Calculated properties

| Formula | Space group | System | Method | Remark | Result | expt. |
|---|---|---|---|---|---|---|
| SrGaN | P4/nmm | (100) surface, 9.4 Å film | GGA-PBEsol | - | surface energy γ 1.0 J/m^2 | - |
| Ca2LaN2 | R-3m, rhombohedral | neutral La-on-Ca antisite, 35-atom supercell | r2SCAN+D3(BJ) | - | near-Fermi-level density of states (DOS, window half-width ≈ 0.4 eV) 0.210 states/eV per atom | - |
| Ge3Si4C3 | Cm, monoclinic | - | PET-MAD-S 1.6 (machine-learned potential) | - | cell volume per atom 14 Å^3/atom | - |
| AuCoF6 | P-1 | sheet, 1 layer | rMS-RPBEl | - | electron affinity (EA) 7.0 eV | - |
| Ba2CoSi2O7 | C2/c, monoclinic | F dopant on an O site (site 2 of 4), sublattice concentration 1/28 | HSE | - | cell length a 8.528 angstrom; unit cell dimension b 10.72 angstrom; unit-cell parameter c 8.586 angstrom; ⟨d_NN⟩ at the dopant site 1.649 angstrom; relative change in volume per atom 1.253 % | - |
| CrNi2Rh | P4/mmm, tetragonal | - | r²SCAN | doubtful | magnetic moment per atom 0.3 μ_B/atom | - |
| Cu2InAlS2Se2 | C2, monoclinic | neutral missing Al atom, pure-element reservoirs, 32-atom supercell | GGA-PBEsol | - | formation enthalpy 3.4 eV | - |
| SrBi2O4 | R-3m, rhombohedral | sheet, 2-layer slab | r2SCAN+D3(BJ) | - | hole conductivity effective mass (directional harmonic mean) 1.046 mₑ | - |
| GaSe | - | Bi substituting for Se in a sheet, 1 in 18 | LDA | doubtful | E_vac − E_F 5.5 eV | - |
| SrIrRh2In4 | C2/m, monoclinic | - | vdW-DF2 | - | calculated band gap E_g 0.0 eV | - |
| Cs5H4Br (110) | C2/m, monoclinic | film 13.0 angstroms in thickness | r2SCAN+D3(BJ) | - | electron affinity (EA) 0.4 eV | - |
| L12 VRh3 | - | - | HSE | - | calculated band gap E_g 0.0 eV | - |
| Mg2NiO3 | P-3m1 | neutral Mg vacancy, 54-atom cell, from the pure elements | r2SCAN+rVV10 | - | formation enthalpy 6.6 eV | - |
| GeI2 | P63mc | - | LDA | - | calculated band gap E_g 1.7 eV | GeI2 (P-3m1): band gap = 2.59 eV (optical measurement) |
| Sr3CaZr4O12 | Pm, monoclinic | - | HSE | - | calculated band gap E_g 5.4 eV | - |
| Ta2CoAl3 | P63/mmc | neutral O interstitial, 36-atom cell, from the pure elements | GGA-PBEsol | - | formation enthalpy -1.6 eV | - |
| Ti3AlC | R-3m, rhombohedral | S dopant on a C site, sublattice concentration 1/7 | r²SCAN | - | near-Fermi-level density of states (DOS, window half-width ≈ 0.4 eV) 0.766 states/eV per atom | - |
| CoGaB2O6 | R-3 | Sn substituting for Ga, 1 in 4 | r²SCAN | - | calculated HOMO-LUMO energy gap ΔE_HL 0.000 eV | - |
| Co2Cu2Al (10-11) | R-3m, rhombohedral | film 6.6 angstroms in thickness | r²SCAN | - | magnetic moment per atom 0.6 μ_B/atom | - |
| InB3N4 (11-20) | P3m1, trigonal | film 6.9 angstroms in thickness | mBEEF | - | valence band maximum below the vacuum level 5.2 eV | - |
| KS | P-62m, hexagonal | - | r²SCAN | - | cell volume per atom 31 Å^3/atom | - |
| ordered Mg0.75Zn0.25O | P-43m, cubic | neutral missing Zn atom, pure-element reservoirs, 32-atom supercell | LDA | - | formation enthalpy 7.2 eV | - |
| Cs3ZnH5 | I4/mcm, tetragonal | Hg dopant on a Zn site, sublattice concentration 1/4 | PET-OMAD-S (machine-learned potential) | - | substitution energy E_sub 0.6 eV | - |
| Co2ZnSi | P4/mmm | (110) surface, 11.4 Å film | HSE | - | E_vac − E_F 4.7 eV | - |